First-principles data

crystal  symmetry  case  functional  result  experiment
HfSnSe4  P-4m2  at 0.5 GPa  GGA-PBEsol  cell length a 4.545 Å; lattice constant c 7.006 Å; crystal density 7.035 g/cm3; mean nearest-neighbour distance 2.643 Å; shortest Hf–X distance (X in the first shell) 2.591 Å; longest Hf bond length in the first coordination shell 2.591 Å  -
WSSe  R3m  -  optB88-vdW  theoretical E_g 1.0 eV  WSSe (R3m): optical gap = 1.84 eV (film, 1 layer, photoluminescence band centre)